Computed values

According to SevenNet-l3i5+D3(BJ) (machine-learned potential), Cd3Mg4S4Se3 in R3m has a shear modulus (Hill average) of 14.01 GPa, a Young's modulus (Hill average) of 38.63 GPa, an elastic constant C11 of 76.90 GPa, an elastic constant C12 of 44.50 GPa, an elastic constant C13 of 38.08 GPa and an elastic constant C33 of 82.61 GPa.
According to MACE-MPA-0 (machine-learned potential), HfWCSn in R3m has a volume of 16.0 Å³ per atom.
According to DFT-r2SCAN, A15 V3As in Pm-3n has a volume of 13.0 Å³ per atom.
At the HSE03 level, copper iron tin sulfide (Cu2FeSnS4) in Fmm2 shows a calculated band gap of 1.00 eV. When Cu2FeSnS4 (I-42m) is measured, the band gap is 1.3 eV.
According to DFT-PBE, NaInGeS4 in P63 has a lattice constant a of 6.429 Å, a lattice constant c of 11.93 Å, a density of 2.633 g/cm³, a mean distance to the nearest neighbour of 2.372 Å, a shortest distance from S to its first shell of neighbours of 2.201 Å and a longest distance from S to its first shell of neighbours of 2.471 Å.
At the BLYP level, a sheet of ZrTe2I2 shows a calculated smallest direct gap of 1.094 eV.
According to DFT-PBEsol, SrPbCuO3 in Imm2 (at p = 10 GPa) has a volume of 13.4 Å³ per atom.
At the HSE06@PBE level, thortveitite-type lutetium pyrosilicate shows a calculated smallest direct gap of 6.636 eV. Measurements on it find an optical gap of 7.15 eV (10 K, exciton peak in synchrotron VUV luminescence excitation).